Computed values

According to optB86b-vdW, Y3NiZn2Al3 (10-10) (P-62m) (18.0-Å-thick slab) has a density of states N(E) averaged over approximately EF ± 0.2 eV of 0.763 states/eV per atom.

At the hybrid DFT (HSE06) level, ordered ZrIn0.5Al0.5 (P4/mmm) shows a density of states N(E) averaged over approximately EF ± 0.2 eV of 0.551 states/eV per atom and an average vF of 4.859 10⁵ m/s.

According to hybrid DFT (HSE06), the (100) face of IST (In3SbTe2) (Immm) (4.3-Å-thick slab) (remark: doubtful) has a density of states N(E) averaged over approximately EF ± 0.2 eV of 0.411 states/eV per atom.

At the rev-vdW-DF2 level, the (101) surface of MoIr2 (I41/amd) (7.6 Å film) shows a density of states N(E) averaged over approximately EF ± 0.2 eV of 1.091 states/eV per atom.

At the DFT (PBEsol) level, the (100) surface of IrNi (I41/amd) (3.6 Å film) shows a density of states N(E) averaged over approximately EF ± 0.2 eV of 2.018 states/eV per atom.

According to DFT (PBEsol), AgS2 (001) (Pa-3) (12.2-Å-thick slab) has a density of states N(E) averaged over approximately EF ± 0.2 eV of 0.492 states/eV per atom.

At the DFT (LDA) level, CaPt2Ga2 (100) (P4/nmm) (8.2-Å-thick slab) shows a density of states N(E) averaged over approximately EF ± 0.2 eV of 0.464 states/eV per atom.

At the TASK level, a (110) thin film of ZrPd2In (about 7 Å thick, with gallium in place of the outermost indium) (remark: doubtful) shows a density of states N(E) averaged over approximately EF ± 0.2 eV of 0.575 states/eV per atom.

According to hybrid DFT (HSE06), the (001) surface of Ca2ScO3 (Immm) (14.8 Å film) has a density of states N(E) averaged over approximately EF ± 0.2 eV of 0.217 states/eV per atom.

At the r2SCAN+SOC level, Sc5Sb4S (I4/mmm) shows a density of states N(E) averaged over approximately EF ± 0.2 eV of 0.264 states/eV per atom.

At the BEEF-vdW level, U2Rh2In (100) (P4/mbm) (3.8-Å-thick slab) shows a density of states N(E) averaged over approximately EF ± 0.2 eV of 1.827 states/eV per atom, a near-EF spin polarization of 66.06 % and a largest single-site spin moment (m_max) of 2.299 μ_B.

According to DFT (PBEsol), TiIrGe (010) (Pnma) (3.9-Å-thick slab) has a density of states N(E) averaged over approximately EF ± 0.2 eV of 0.826 states/eV per atom.

According to DFT (PBEsol), ordered W0.5Mo0.5Pd2 (101) (P4/mmm) (10.6-Å-thick slab) has a density of states N(E) averaged over approximately EF ± 0.2 eV of 0.771 states/eV per atom.

At the DFT (LDA) level, the (110) surface of Au3Ag2 (P4/m) (13.5 Å film) shows a density of states N(E) averaged over approximately EF ± 0.2 eV of 0.302 states/eV per atom.

According to DFT (r2SCAN), filled beta-Mn-type Mo3Pd2N (001) (6.8-Å-thick slab) has a density of states N(E) averaged over approximately EF ± 0.2 eV of 0.699 states/eV per atom.

According to DFT (PBEsol), the (110) surface of Zr2NbBi (P4/mmm) (12.9 Å film) has a density of states N(E) averaged over approximately EF ± 0.2 eV of 0.776 states/eV per atom.

According to DFT (PBEsol), the (100) surface of CrCu8 (I4/mmm) (7.6 Å film) (remark: doubtful) has a density of states N(E) averaged over approximately EF ± 0.2 eV of 0.463 states/eV per atom and a near-EF spin polarization of -0.84 %.

According to DFT (r2SCAN), SrLa2Ag (110) (P4mm) (5.3-Å-thick slab) has a density of states N(E) averaged over approximately EF ± 0.2 eV of 1.033 states/eV per atom.

At the r2SCAN+rVV10 level, CoPdP (P4/nmm) shows a density of states N(E) averaged over approximately EF ± 0.2 eV of 0.248 states/eV per atom.

At the DFT (r2SCAN) level, Sr2PtZn (100) (P21/m) (17.3-Å-thick slab) shows a density of states N(E) averaged over approximately EF ± 0.2 eV of 0.506 states/eV per atom.

According to hybrid DFT (HSE06), SrMnGe (P4/nmm) has a density of states N(E) averaged over approximately EF ± 0.2 eV of 0.363 states/eV per atom, a near-EF spin polarization of 1.39 % and a largest single-site spin moment (m_max) of 3.963 μ_B. In the lab, it shows an ordered moment of 3.29 μB (powder, for Mn, neutron diffraction).

According to vdW-DF-C09, a (100) thin film of gallium antimonide (GaSb) (film thickness ~14 Å) has a density of states N(E) averaged over approximately EF ± 0.2 eV of 0.454 states/eV per atom.

According to DFT (LDA), AuSb (110) (Fm-3m) (6.0-Å-thick slab) has a density of states N(E) averaged over approximately EF ± 0.2 eV of 0.542 states/eV per atom.

At the DFT (r2SCAN) level, ScAuAgGa (110) (F-43m) (6.9-Å-thick slab) (remark: doubtful: the cells may differ in a second way, such as a distortion that only some of them made, so their differences needn't come from the stated change) shows a density of states N(E) averaged over approximately EF ± 0.2 eV of 0.591 states/eV per atom.